Simulation summary

formula; space group; system; functional; lowest HSE06 optical phonon frequency at Γ (negative if imaginary) [cm^-1]; ω_max(Γ) (HSE06, no LO-TO splitting) [cm^-1]; HSE06 frequency of the lowest cell-doubling zone-boundary mode (imaginary modes shown as negative) [cm^-1]; frequency of the most unstable phonon mode in HSE06 (negative, or 0 if all modes are stable) [cm^-1]; phonon ω_max (HSE06) [cm^-1]; average vibrational frequency calculated with the HSE06 hybrid functional [cm^-1]; observed
zircon-type yttrium orthovanadate; -; element: O; harmonic phonons in HSE06 (as a correction to r2SCAN's); 105; 938; 65; 0; 987; 395; highest zone-centre phonon 891.1 cm⁻¹ (Raman)
ZrSnO4; P2/c, monoclinic; element: Zr; harmonic phonons in HSE06 (as a correction to r2SCAN's); 139; 761; 77; 0; 767; 374; -
BaSb2B2O7; R32; -; harmonic phonons in HSE06 (as a correction to r2SCAN's); 73; 1022; 37; 0; 1065; 458; -
Ca2GeVO6; P21/c; element: V; harmonic phonons in HSE06 (with PBEsol+U's Born charges); 124; 830; 91; 0; 830; 362; -